beta-quartz silica, biaxially strained by +2.4% in the (10-10) plane
functional: r2SCAN
calculated Eg: 6.09 eV
experimental value: unstrained SiO2 (hexagonal, P3121): band gap = 8.9 eV (direct)

ZrSiC2 [Cm]
functional: optB86b-vdW
calculated Eg: 0.34 eV

magnesium metasilicate [No. 44], space group Cm before optimization
functional: SevenNet-0 (machine-learned potential)
E_form: -2.60 eV/atom
experimental value: MgSiO3 (α1): formation enthalpy = -1548.9 kJ/mol (298 K)

Re3B [No. 63], at a pressure of 8 GPa
functional: PBE
N(E) within ~0.2 eV of EF: 0.559 states/eV per atom

AlFeCo2 [No. 65]
functional: LDA
magnetization M: 1.25 μ_B/atom
experimental value: AlFeCo2 (Heusler, Fm-3m): saturation moment per atom = 1.3 μB (polycrystal, 4.2 K, SQUID magnetometry)

AlBa2SbO6 [No. 123]
functional: PBE
remark: doubtful
Voigt–Reuss–Hill shear modulus: 97.01 GPa
E_VRH: 234.6 GPa
elastic stiffness constant C11: 260.6 GPa
elastic stiffness constant C12: 87.35 GPa
elastic stiffness constant C13: 86.70 GPa
elastic stiffness constant C33: 184.4 GPa

PdNiGe [P63/mmc]
functional: r²SCAN+rVV10
N(E) within ~0.2 eV of EF: 0.572 states/eV per atom

Hf4S5SeTe2 [P3m1], at 2 GPa
functional: LDA
N(E) within ~0.4 eV of EF: 0.459 states/eV per atom

lithium metathioborate [No. 160]
functional: PBE
lattice parameter a: 3.373 angstrom
c lattice constant: 18.65 angstrom
ρ: 2.219 g/cm3
mean nearest-neighbour (NN) spacing: 1.972 angstrom

Ca2BiTaO6 [Pmm2]
functional: rev-vdW-DF2
electron effective mass m*: 2.33 m₀

B2AsSb [No. 115], biaxially strained by -2% in the (001) plane
functional: MACE-MPA-0+D3(BJ) (machine-learned potential)
lowest zone-centre optic mode frequency (negative when imaginary): 129.7 cm-1

ordered In0.125Ga0.875S [No. 156]
functional: LDA
calculated Eg: 1.20 eV

GaYN2 [No. 166]
functional: PET-MAD-S 1.6 (machine-learned potential)
mean atomic volume: 11.9 A^3/atom

ReSTe, isolated sheet, same cell size and shape as WSTe
functional: PBEsol
mean nearest-neighbour (NN) spacing: 2.497 angstrom
thickness t measured between outermost atomic centres: 3.381 angstrom
average of the 6 shortest interatomic distances from the Re site: 2.565 angstrom

In2BP2Sb [No. 107]
functional: SCAN
N(E) within ~0.2 eV of EF: 0.554 states/eV per atom

PdTe2 [P-3m1], -1% uniaxial strain along [1-100]
functional: MACE-MPA-0 (machine-learned potential)
lowest zone-centre optic mode frequency (negative when imaginary): 64.11 cm-1

cubic barium titanate, uniaxial [110] strain of -1.2%
functional: PET-OMat-S (machine-learned potential)
mean atomic volume: 13.0 A^3/atom
experimental value: unstrained BaTiO3 (Pm-3m): volume = 12.87 Å³/atom (diffraction)

lead scandium niobate [No. 123], same cell size and shape as Ca2ScNbO6
functional: r2SCAN
remark: doubtful
hole effective mass (harmonic mean over directions): 0.475 m₀

Hf3VS8 [P2/m]
functional: r²SCAN+rVV10
magnetization M: 0.08 μ_B/atom

boron antimonide [No. 187]
functional: rev-vdW-DF2
elastic stiffness constant C44: 5.67 GPa

ZnHgCuCr [No. 99], at a pressure of 8 GPa
functional: SevenNet-l3i5 (machine-learned potential)
remark: doubtful: it relaxed to a cell whose proportions differ from the given one's by over 8%
mean atomic volume: 14.4 A^3/atom

molybdenum sesquisulfide [No. 11], biaxially strained by -2.4% in the (100) plane
functional: PET-OMat-S (machine-learned potential)
energy difference ΔE with respect to the unstrained lattice: 11.39 meV atom⁻¹
mean in-plane stress (negative in compression): -4.866 GPa

GaAlIn2SSe3 [No. 156], uniaxial [1-100] strain of +0.8%
functional: HSE06@PBE
calculated Eg: 1.26 eV

barium zirconium sulfide [No. 194]
functional: MACE-MPA-0 (machine-learned potential)
remark: without LO-TO splitting
highest-frequency Γ mode without LO–TO splitting: 348 cm-1